Formula; Symmetry; Case; Theory; Remark; Result; expt.
Cu₄SnGeS₆; P1, #1; SL with (m, n) = (2, 2); r2SCAN meta-GGA; doubtful: it includes the strain energy of another functional's geometry; E_f -0.43 eV/atom; -
L12 TiPt3; Pm-3m; -; r2SCAN meta-GGA; -; volume 15.1 Å³/atom; volume = 14.80 Å³/atom (diffraction)
intermetallic RhSn₂; Cmce, #64; -; DFT-LDA; -; density of states N(E) averaged over approximately EF ± 0.4 eV 0.377 states/eV per atom; -
HfNbSeSTe₂; P3m1, #156; SL with (m, n) = (2, 2); LAK; doubtful: it includes the strain energy of another functional's geometry; E_f -0.94 eV/atom; -
wurtzite-derived Zn2SbN3; Cmc21; -; HSE06 hybrid DFT; -; calculated bandgap energy 1.58 eV; Zn2SbN3 (alloy, P63mc): band gap = 1.55 eV (film, 4.25 K, near-band-edge photoluminescence)
Ba₈PbGeP₂; P4/mmm, #123; SL with (m, n) = (1, 1); HSE06 hybrid DFT; -; E_f -0.75 eV/atom; -
intermetallic Mg₂Pt₂AlGa; P3̄m1, #164; SL with (m, n) = (2, 2); HSE12; -; density of states N(E) averaged over approximately EF ± 0.4 eV 0.247 states/eV per atom; -
intermetallic Ag₂CuNiIn₄; P6̄m2, #187; SL with (m, n) = (1, 1); WC; -; volume 18.3 Å³/atom; -
HfRuGe (hafnium ruthenium germanide); P6̄m2, #187; -; r2SCAN meta-GGA; -; E_f -0.58 eV/atom; -
A-type lutetium sesquioxide; -; -; DFT (PBEsol); -; "ρ_calc 10.51 g/cc; average nearest-neighbor distance 2.215 Å; lattice parameter a 3.563 Å; c 5.718 Å; average distance d_avg from Lu to the 7 nearest atoms 2.315 Å"; Lu2O3 (Ia-3): density = 9.41 g/cm³
Ta3W3Au2; R32; 1 + 1 superlattice; HSE06 hybrid DFT; -; volume 16.8 Å³/atom; -
Pb₂HfZrO₆ (lead hafnium zirconium oxide); Amm2, #38; SL with (m, n) = (1, 1); MACE-MPA-0+D3(BJ) (machine-learned potential); -; E_f -2.71 eV/atom; -